Simulation summary

Au2SbBi in P4/mmm by SevenNet-l3i5 (machine-learned potential) → shear modulus (VRH average) 10.22 GPa, Hill-averaged Young's modulus 29.31 GPa, Poisson's ratio ν_H in the Hill approximation 0.434
cubic Si₃N₄ (trisilicon tetranitride) in Fd-3m, #227, fixed Ge₃N₄ cell by PET-MAD-S 1.6+D3(BJ) (machine-learned potential) → shear modulus (VRH average) 170.9 GPa, Hill-averaged Young's modulus 361.4 GPa, elastic constant C11 273.9 GPa, elastic constant C12 67.20 GPa, elastic constant C44 239.3 GPa, Poisson's ratio ν_H in the Hill approximation 0.057 [measured: unstrained Si3N4 (P63/m): Young's modulus 310 GPa (ceramic, hot-pressed, >95% Si3N4), Poisson's ratio 0.27 (ceramic, hot-pressed, density 3.31 g/cm3); unstrained Si3N4 (phase not stated): shear modulus 123 GPa (ceramic, hot-pressed)]
trigonal ordered In₀.₅Ga₀.₅Sb in P3m1, #156 by PBE+D3(BJ) (remark: doubtful) → shear modulus (VRH average) 21.70 GPa, Hill-averaged Young's modulus 55.92 GPa, elastic constant C11 73.30 GPa, elastic constant C12 32.88 GPa, elastic constant C13 22.65 GPa, elastic constant C33 93.67 GPa
tetragonal CaPbSn₂O₆ in P4/mmm, #123 by MACE-MPA-0 (machine-learned potential) → shear modulus (VRH average) 80.95 GPa, Hill-averaged Young's modulus 205.6 GPa, elastic constant C11 274.9 GPa, elastic constant C12 86.95 GPa, elastic constant C13 84.74 GPa, elastic constant C33 275.5 GPa
rhombohedral Ga₄P₂AsSb in R3m, #160 by PBE → shear modulus (VRH average) 37.03 GPa, Hill-averaged Young's modulus 92.37 GPa, elastic constant C11 113.0 GPa, elastic constant C12 39.99 GPa, elastic constant C13 28.23 GPa, elastic constant C33 129.0 GPa
monoclinic ordered Mg₀.₇₅Zn₀.₂₅Se in Cm, #8 by SevenNet-l3i5 (machine-learned potential) → shear modulus (VRH average) 17.34 GPa, Hill-averaged Young's modulus 46.30 GPa, Poisson's ratio ν_H in the Hill approximation 0.335, polycrystalline longitudinal sound velocity 4.410 km s⁻¹, v_t (polycrystal) 2.197 km s⁻¹, θ_D^el 247.0 K
trigonal FeNi₅ in P-3m1, #164 by PET-OMat-S (machine-learned potential) → shear modulus (VRH average) 88.88 GPa, Hill-averaged Young's modulus 228.1 GPa, elastic constant C11 315.9 GPa, elastic constant C12 122.7 GPa, elastic constant C13 86.40 GPa, elastic constant C33 353.4 GPa
monoclinic Al₆P₄SbAs in Cm, #8 by PBEsol → shear modulus (VRH average) 41.14 GPa, Hill-averaged Young's modulus 104.8 GPa, Poisson's ratio ν_H in the Hill approximation 0.274, theoretical Vickers hardness (H_v, empirical model) 6.211 GPa, polycrystalline longitudinal sound velocity 6.615 km s⁻¹
monoclinic AsGa₂Al₃N₆ in Cm, #8 by MACE-MPA-0 (machine-learned potential) → shear modulus (VRH average) 41.74 GPa, Hill-averaged Young's modulus 113.8 GPa
cubic Zr₄C₃N in Pm-3m, #221 by PET-OMat-S (machine-learned potential) → shear modulus (VRH average) 162.1 GPa, Hill-averaged Young's modulus 390.2 GPa, elastic constant C11 459.3 GPa, elastic constant C12 99.14 GPa, elastic constant C44 151.1 GPa
monoclinic Ru₂Co₂NiSi₁₀ in Cm, #8 by MACE-MPA-0 (machine-learned potential) → shear modulus (VRH average) 48.28 GPa, Hill-averaged Young's modulus 132.1 GPa
AgAl in R-3m by SevenNet-0 (machine-learned potential) → shear modulus (VRH average) 16.69 GPa, Hill-averaged Young's modulus 47.32 GPa, elastic constant C11 101.1 GPa, elastic constant C12 83.35 GPa, elastic constant C13 85.46 GPa, elastic constant C33 181.9 GPa
orthorhombic Na₂TiO₃ in Immm, #71 by PBEsol → shear modulus (VRH average) 81.55 GPa, Hill-averaged Young's modulus 197.2 GPa, Poisson's ratio ν_H in the Hill approximation 0.209, polycrystalline longitudinal sound velocity 7.726 km s⁻¹, v_t (polycrystal) 4.687 km s⁻¹
trigonal NiCo₅Pd₂ in P3m1, #156 by MACE-MPA-0 (machine-learned potential) → shear modulus (VRH average) 72.64 GPa, Hill-averaged Young's modulus 193.1 GPa, elastic constant C11 311.4 GPa, elastic constant C12 152.8 GPa, elastic constant C13 112.2 GPa, elastic constant C33 316.0 GPa
cubic Y₆AlGaC₂ in Fm-3m, #225 by PBEsol → shear modulus (VRH average) 66.31 GPa, Hill-averaged Young's modulus 157.2 GPa, elastic constant C11 183.0 GPa, elastic constant C12 33.41 GPa, elastic constant C44 61.18 GPa, Poisson's ratio ν_H in the Hill approximation 0.185
LiF in Fm-3m by PET-OMAD-S (machine-learned potential) → shear modulus (VRH average) 56.26 GPa, Hill-averaged Young's modulus 138.5 GPa, elastic constant C11 143.6 GPa, elastic constant C12 56.90 GPa, elastic constant C44 67.01 GPa, Poisson's ratio ν_H in the Hill approximation 0.231 [measured: shear modulus 48.98 GPa (rock salt, 298 K, adiabatic, Hill average from single-crystal constants, ultrasonic pulse), Young's modulus 110 GPa, C11 113.97 GPa (NaCl type, single crystal, 298 K), C12 47.67 GPa (NaCl type, single crystal, 298 K, adiabatic), C44 63 GPa (rock-salt, single crystal, 293 K), Poisson's ratio 0.225]
rocksalt lead monotelluride in Fm-3m, #225 by PBEsol → shear modulus (VRH average) 27.35 GPa, Hill-averaged Young's modulus 68.21 GPa, elastic constant C11 126.0 GPa, elastic constant C12 4.50 GPa, elastic constant C44 14.96 GPa [measured: shear modulus 21.1 GPa (rock salt, ultrasonic sound velocity), Young's modulus 54.1 GPa (rock salt, ultrasonic sound velocity), C11 107.95 GPa (single crystal, 303.2 K), C12 7.7 GPa (single crystal, 298 K, adiabatic), C44 13.22 GPa (rock salt, 300 K)]
monoclinic Hf₄AuAgAl₆ in C2/m, #12 by MACE-MPA-0 (machine-learned potential) → shear modulus (VRH average) 81.62 GPa, Hill-averaged Young's modulus 206.5 GPa, Poisson's ratio ν_H in the Hill approximation 0.265, polycrystalline longitudinal sound velocity 5.245 km s⁻¹, v_t (polycrystal) 2.966 km s⁻¹, θ_D^el 377.5 K
tetragonal Ca₂TiZrO₆ in P4/mmm, #123 by SevenNet-0 (machine-learned potential) → shear modulus (VRH average) 87.16 GPa, Hill-averaged Young's modulus 222.9 GPa, elastic constant C11 275.7 GPa, elastic constant C12 132.8 GPa, elastic constant C13 90.44 GPa, elastic constant C33 330.4 GPa
orthorhombic RuW₂NbO₈ in Cmmm, #65 by MACE-MPA-0 (machine-learned potential) (remark: doubtful: it relaxed to a cell whose proportions differ from the given one's by over 8%) → shear modulus (VRH average) 55.31 GPa, Hill-averaged Young's modulus 150.4 GPa, Poisson's ratio ν_H in the Hill approximation 0.359, polycrystalline longitudinal sound velocity 5.632 km s⁻¹, v_t (polycrystal) 2.639 km s⁻¹, θ_D^el 386.1 K
cubic SnO (tin(II) oxide) in Fm-3m, #225 by r2SCAN → shear modulus (VRH average) 25.06 GPa, Hill-averaged Young's modulus 69.72 GPa, elastic constant C11 138.3 GPa, elastic constant C12 86.97 GPa, elastic constant C13 94.70 GPa, elastic constant C33 130.2 GPa
L12 TiZn3 in Pm-3m by MACE-MPA-0 (machine-learned potential) → shear modulus (VRH average) 62.52 GPa, Hill-averaged Young's modulus 159.3 GPa, elastic constant C11 167.4 GPa, elastic constant C12 92.55 GPa, elastic constant C44 88.12 GPa, Poisson's ratio ν_H in the Hill approximation 0.274
trigonal Al₃AsSb₂ in P3m1, #156 by PBEsol → shear modulus (VRH average) 30.53 GPa, Hill-averaged Young's modulus 77.97 GPa, elastic constant C11 102.3 GPa, elastic constant C12 39.37 GPa, elastic constant C13 29.80 GPa
tetragonal Ba₂CaWO₆ (barium calcium tungsten oxide) in I4/m, #87 by PET-OMAD-S (machine-learned potential) → shear modulus (VRH average) 51.98 GPa, Hill-averaged Young's modulus 135.9 GPa, elastic constant C11 193.7 GPa, elastic constant C12 79.95 GPa, elastic constant C13 70.91 GPa, elastic constant C33 227.4 GPa
trigonal Cu₂ZnSnO₄ in P-3m1, #164 by MACE-MPA-0 (machine-learned potential) → shear modulus (VRH average) 30.50 GPa, Hill-averaged Young's modulus 83.99 GPa, elastic constant C11 141.7 GPa, elastic constant C12 73.73 GPa, elastic constant C13 91.05 GPa, elastic constant C33 294.0 GPa
Co6SnGeC2 in P4/mmm by PET-OMat-S (machine-learned potential) → shear modulus (VRH average) 49.83 GPa, Hill-averaged Young's modulus 138.4 GPa, elastic constant C11 323.9 GPa, elastic constant C12 152.5 GPa, elastic constant C13 148.5 GPa, elastic constant C33 322.2 GPa
monoclinic Ca₄SbNbS₈ in C2/m, #12 by PET-OMat-S (machine-learned potential) → shear modulus (VRH average) 19.09 GPa, Hill-averaged Young's modulus 49.36 GPa
hexagonal InTe (indium(II) telluride) in P6₃/mmc, #194 by PBE+D3(BJ) → shear modulus (VRH average) 12.74 GPa, Hill-averaged Young's modulus 32.24 GPa, elastic constant C11 49.73 GPa, elastic constant C12 16.11 GPa, elastic constant C13 10.78 GPa
wurtzite AlN in P63mc by PBEsol → shear modulus (VRH average) 120.3 GPa, Hill-averaged Young's modulus 300.8 GPa, elastic constant C11 380.6 GPa, elastic constant C12 135.9 GPa, elastic constant C13 106.1 GPa [measured: shear modulus 131 GPa, Young's modulus 350 GPa (typical value), C11 402.5 GPa (wurtzite), C12 140 GPa (wurtzite, 300 K), C13 100 GPa (wurtzite, 300 K)]
monoclinic ZnNiSi₂O₆ in C2/c, #15 by PET-OMat-S (machine-learned potential) → shear modulus (VRH average) 55.78 GPa, Hill-averaged Young's modulus 138.8 GPa, Poisson's ratio ν_H in the Hill approximation 0.244, polycrystalline longitudinal sound velocity 6.361 km s⁻¹, v_t (polycrystal) 3.699 km s⁻¹, θ_D^el 545.3 K
MgO in F-43m by PET-OMat-S (machine-learned potential) → shear modulus (VRH average) 52.63 GPa, Hill-averaged Young's modulus 136.7 GPa, elastic constant C11 150.4 GPa, elastic constant C12 95.02 GPa, elastic constant C44 80.80 GPa, Poisson's ratio ν_H in the Hill approximation 0.299 [measured: MgO (Fm-3m): shear modulus 131 GPa, Young's modulus 310 GPa (at room temperature, on a single crystal); MgO (phase not stated): Poisson's ratio 0.18 (zero pressure)]
hexagonal InGaSeTe in P-6m2, #187 by PET-OMat-S+D3(BJ) (machine-learned potential) → shear modulus (VRH average) 16.32 GPa, Hill-averaged Young's modulus 41.06 GPa, elastic constant C11 65.89 GPa, elastic constant C12 21.37 GPa, elastic constant C13 12.97 GPa, elastic constant C33 39.08 GPa